Computed values

Q: What does r2SCAN meta-GGA give for the barium gallium antimonide Ba5Ga5Sb (P-6m2)?
A: The modulus of rigidity (G) is 22.2 GPa, the E-modulus is 54.6 GPa, the Poisson's ratio is 0.23, the crystal density is 5.65 g/cm3, the bulk modulus is 33.4 GPa and the Ranganathan–Ostoja-Starzewski anisotropy index is 0.10.

Q: What does r2SCAN meta-GGA give for PdF2-type magnesium fluoride?
A: The modulus of rigidity (G) is 63.1 GPa, the E-modulus is 160 GPa, the Poisson's ratio is 0.27, the crystal density is 3.44 g/cm3, the bulk modulus is 116 GPa and the Ranganathan–Ostoja-Starzewski anisotropy index is 0.01.
Experimentally, it has a bulk modulus of 123 GPa (PdF2 type). Experimentally, MgF2 (P42/mnm) has a shear modulus of 54.7 GPa (298 K, ultrasonic pulse superposition), a Young's modulus of 138 GPa (298 K) and a Poisson's ratio of 0.276 (single crystal). Experimentally, MgF2 (sellaite, P42/mnm) has a density of 3.15 g/cm³ (298 K).

Q: What does r²SCAN+U give for Sr2NiSbO6 (I4/m)?
A: The modulus of rigidity (G) is 70.1 GPa, the E-modulus is 181 GPa, the Poisson's ratio is 0.29, the crystal density is 6.17 g/cm3, the bulk modulus is 141 GPa and the Ranganathan–Ostoja-Starzewski anisotropy index is 0.34.

Q: What does r²SCAN+rVV10 give for PbMo2O5(SeO3)2 (P-1)?
A: The modulus of rigidity (G) is 24.1 GPa, the E-modulus is 60.8 GPa, the Poisson's ratio is 0.26, the crystal density is 5.23 g/cm3, the bulk modulus is 33.9 GPa and the Ranganathan–Ostoja-Starzewski anisotropy index is 2.0.

Q: What does r2SCAN meta-GGA give for intermetallic HoMn2 (Fd-3m)?
A: The modulus of rigidity (G) is 47.0 GPa, the E-modulus is 111 GPa, the Poisson's ratio is 0.18, the crystal density is 7.74 g/cm3, the bulk modulus is 57.4 GPa and the Ranganathan–Ostoja-Starzewski anisotropy index is 0.03.

Task: estimate the r2SCAN meta-GGA result for intermetallic LaMg2 (P63/mmc).
Answer: modulus of rigidity (G) 17.3 GPa, E-modulus 44.7 GPa, Poisson's ratio 0.30, crystal density 3.66 g/cm3, bulk modulus 36.4 GPa and Ranganathan–Ostoja-Starzewski anisotropy index 0.15
Measurements on LaMg2 (Fd-3m) find a density of 3.677 g/cm³.

Task: estimate the r2SCAN meta-GGA result for K2Cd(SeO4)2·2H2O (P-1).
Answer: modulus of rigidity (G) 14.5 GPa, E-modulus 38.1 GPa, Poisson's ratio 0.32, crystal density 3.42 g/cm3, bulk modulus 32.3 GPa and Ranganathan–Ostoja-Starzewski anisotropy index 1.4

Q: What does r2SCAN meta-GGA give for the lutetium bismuth oxide LuBiO3 (R3c)?
A: The modulus of rigidity (G) is 30.9 GPa, the E-modulus is 79.0 GPa, the Poisson's ratio is 0.28, the crystal density is 9.41 g/cm3, the bulk modulus is 56.1 GPa and the Ranganathan–Ostoja-Starzewski anisotropy index is 1.7.

Q: What does r²SCAN+rVV10 give for the barium rhodium silicide BaRhSi (P4/nmm)?
A: The modulus of rigidity (G) is 22.1 GPa, the E-modulus is 55.0 GPa, the Poisson's ratio is 0.24, the crystal density is 5.39 g/cm3, the bulk modulus is 27.2 GPa and the Ranganathan–Ostoja-Starzewski anisotropy index is 5.2.

Task: estimate the r2SCAN meta-GGA result for intermetallic Fe2AuAl (I4/mmm).
Answer: modulus of rigidity (G) 42.9 GPa, E-modulus 118 GPa, Poisson's ratio 0.37, crystal density 10.1 g/cm3, bulk modulus 153 GPa and Ranganathan–Ostoja-Starzewski anisotropy index 21

Q: What does r2SCAN meta-GGA give for beta-sodium diuranate?
A: The modulus of rigidity (G) is 38.5 GPa, the E-modulus is 97.9 GPa, the Poisson's ratio is 0.27, the crystal density is 6.57 g/cm3, the bulk modulus is 59.4 GPa and the Ranganathan–Ostoja-Starzewski anisotropy index is 1.2.
In the lab, Na2U2O7 (clarkeite, R-3m) shows a density of 6.39 g/cm³.

Q: What does r2SCAN meta-GGA give for the copper niobium telluride CuNbTe2 (P21/m)?
A: The modulus of rigidity (G) is 40.2 GPa, the E-modulus is 101 GPa, the Poisson's ratio is 0.26, the crystal density is 7.53 g/cm3, the bulk modulus is 68.3 GPa and the Ranganathan–Ostoja-Starzewski anisotropy index is 0.40.

Q: What does r2SCAN meta-GGA give for the yttrium copper phosphide YCu2P2 (P-3m1)?
A: The modulus of rigidity (G) is 46.9 GPa, the E-modulus is 123 GPa, the Poisson's ratio is 0.31, the crystal density is 5.49 g/cm3, the bulk modulus is 111 GPa and the Ranganathan–Ostoja-Starzewski anisotropy index is 0.66.

Task: estimate the r2SCAN meta-GGA result for the strontium bismuth manganese sulfide Sr2BiMnS5 (Cmc21).
Answer: modulus of rigidity (G) 20.4 GPa, E-modulus 53.5 GPa, Poisson's ratio 0.31, crystal density 4.50 g/cm3, bulk modulus 46.3 GPa and Ranganathan–Ostoja-Starzewski anisotropy index 0.89

Q: What does r2SCAN meta-GGA give for CuHg2AlS4 (I-4)?
A: The modulus of rigidity (G) is 23.9 GPa, the E-modulus is 64.4 GPa, the Poisson's ratio is 0.35, the crystal density is 5.90 g/cm3, the bulk modulus is 71.0 GPa and the Ranganathan–Ostoja-Starzewski anisotropy index is 0.95.

Q: What does r2SCAN meta-GGA give for intermetallic CaMg2Pt (Pnma)?
A: The modulus of rigidity (G) is 25.7 GPa, the E-modulus is 67.6 GPa, the Poisson's ratio is 0.31, the crystal density is 5.29 g/cm3, the bulk modulus is 60.3 GPa and the Ranganathan–Ostoja-Starzewski anisotropy index is 0.22.